Computed values

r²SCAN gives neutral antisite Co on the Sn sublattice in La4CoSnBi in P2_1/m, No. 11 (28 atoms per supercell) a density of states within about 0.4 eV of the Fermi level of 0.620 states/eV per atom.

HSE06 gives an Ir atom occupying a Ga lattice site in corundum-type Ga2O3 (1 of 16 replaced) a theoretical gap between filled and empty levels of 2.718 eV.

LDA predicts that TaW4 (1 0 0) in I4/m, No. 87 (film thickness 10.7 Å) (remark: doubtful: it includes the strain energy of another functional's geometry) has a surface energy of 4.22 J/m2.

r²SCAN gives a neutral Ni-on-Co antisite in FeCo3Ni3 in P63/m (28-atom cell, from the pure elements) a formation energy of -0.01 eV.

LDA gives a (110) film of Fe2PtAu (about 8 Å thick, with Ag for the outermost Au) a work function of 5.03 eV.

GGA-PBEsol gives the (100) surface of MnCr2WO8 in Cmmm (9.5 Å film) (remark: not the ground state) a density of states within about 0.2 eV of the Fermi level of 0.496 states/eV per atom, a spin polarisation near the Fermi level of 67.22 % and a largest spin moment on one atom of 3.541 μB.

HSE06 gives Ti5In4 in I4/mmm a density of states within about 0.2 eV of the Fermi level of 0.372 states/eV per atom.

r²SCAN predicts that a Si atom occupying a Ga lattice site (site 2 of 2) in Ga3AlAs4 in Pmm2, No. 25 (8.33% Si-doped) has a theoretical widest gap near the Fermi level of 1.164 eV and a theoretical gap between filled and empty levels of 0.000 eV. Experiment gives Ga0.75Al0.25As (alloy, F-43m) a band gap of 1.81 eV (film, 300 K, direct, reflectivity).

PET-OMat-S (machine-learned potential) gives CoNiGeSi in Pmm2, No. 25 (remark: doubtful: it relaxed to a cell whose proportions differ from the given one's by over 8%) a formation energy of -0.27 eV/atom.

RS-DDH predicts that a Hf atom occupying a Ca lattice site in K2NiF4-type Ca2SiO4 (1 of 10 replaced) has a theoretical widest gap near the Fermi level of 4.709 eV and a theoretical gap between filled and empty levels of 2.479 eV.

GGA-PBEsol gives V2MnPd8 in C2/m, No. 12 (remark: doubtful) a magnetic moment of 0.20 μB/atom.

SG4 predicts that a neutral vacancy on the Pt sublattice (site 2 of 2) in Pt2Cu3Al4 in P2/m, No. 10 (36 atoms per supercell) has a density of states within about 0.4 eV of the Fermi level of 0.365 states/eV per atom.

vdW-DF2 gives a neutral Zr vacancy in Cs2ZrO3 in Cmcm (36-atom cell, from the pure elements) (remark: doubtful: it includes the strain energy of another functional's geometry) a formation energy of 14.97 eV.

optB88-vdW predicts that AlB2N2P in I-4m2, No. 119 has a formation energy of -0.75 eV/atom.

rev-vdW-DF2 predicts that Zr4NiPd3Bi4 in Fmm2, No. 42 has a volume of 23.7 Å³/atom.

r²SCAN gives Ir substituting for Co in TaCoGe in F-43m (1 in 8) a lattice constant a of 5.708 Å, a mean distance from the doped site to its 8 nearest neighbours of 2.546 Å and a change in volume per atom of 2.388 %.

HSE06 gives the (110) surface of LaYCu2 in Fm-3m (7.5 Å film) a theoretical band gap of 0.00 eV.

PET-OMat-S (machine-learned potential) predicts that Pb3SnSe3Te (1 1 0) in P4mm, No. 99 (film thickness 12.6 Å) has a surface energy of 0.12 J/m2.

r²SCAN gives the (001) surface of LiLaGe2 in Pnma (21.5 Å film) a density of states within about 0.2 eV of the Fermi level of 0.232 states/eV per atom.

LDA predicts that YCu3P2 in P-3m1, No. 164 (remark: doubtful: it includes the strain energy of another functional's geometry) has a formation energy of -0.62 eV/atom.

r²SCAN+rVV10 predicts that As substituting for Se in ZnGa2Se4 in P-42m (1 in 16) has a net spin moment of the cell of 1 μB and a largest spin moment on one atom of 0.396 μB.

GGA-PBEsol gives Cs2RuO2Cl4 in I4/mmm, No. 139 (remark: doubtful) an electron effective mass of 8.62 m_e.

r²SCAN gives KBr2 (0 1 0) in C2/m, No. 12 (film thickness 7.4 Å) a surface energy of 0.15 J/m2.

r²SCAN gives the (100) surface of NaNiO2 in Pmmn (4.2 Å film) a surface energy of 1.91 J/m2.

r²SCAN+SOC gives a P atom occupying a S lattice site in Y5Se5S2 in C2/m, No. 12 (1 of 6 replaced) (remark: doubtful: it includes the strain energy of another functional's geometry) a substitution energy of 1.58 eV.

r²SCAN+D3(BJ) gives Sc5Rh4Sn in P4/mmm, No. 123 (remark: doubtful: it includes the strain energy of another functional's geometry) a formation energy of -1.01 eV/atom.

MS-B86bl gives a neutral vacancy on the N sublattice (site 5 of 5) in Hf3Zr3CN5 in P3m1, No. 156 (relative to the pure elements, supercell of 36 atoms) (remark: doubtful: it includes the strain energy of another functional's geometry) a formation energy of 2.78 eV.

HSE06 gives an Au atom occupying a Zn lattice site in BaLa2ZnO5 in I4/mcm, No. 140 (1 of 4 replaced) a theoretical widest gap near the Fermi level of 2.680 eV, a theoretical gap between filled and empty levels of 1.427 eV, a net spin moment of the cell of 1 μB and a largest spin moment on one atom of 0.293 μB. As measured, BaLa2ZnO5 (I4/mcm) has an optical gap of 4.7 eV (roughly, from a Tauc plot for an indirect gap, at an unstated temperature, by diffuse reflectance, on a powder).

r²SCAN+D3(BJ)-ATM predicts that an As atom occupying a N lattice site in Ca4PdN2 in Cmcm, No. 63 (25% As-doped) has a theoretical gap between filled and empty levels of 0.000 eV.

r²SCAN gives Y2CoMnO6 in P21/c a lattice constant a of 5.227 Å, a lattice constant b of 5.568 Å, a lattice constant c of 9.101 Å, a density of 5.914 g/cm³, a mean distance to the nearest neighbour of 1.988 Å and a β of the conventional cell of 124.7 °. Experiment gives it a = 5.233, b = 5.593 Å (295 K, powder X-ray diffraction, on the paper's own axes).

PBE0 predicts that SrSnO3 in Imma, No. 74 has a theoretical widest gap near the Fermi level of 4.272 eV and a theoretical gap between filled and empty levels of 4.272 eV. Measurements on SrSnO3 (Pnma) find a band gap of 4.0 eV (approximate value).

HSE12 gives Ni4ZnAl3 (1 1 0) in P4/mmm, No. 123 (film thickness 6.1 Å) a density of states within about 0.2 eV of the Fermi level of 0.268 states/eV per atom.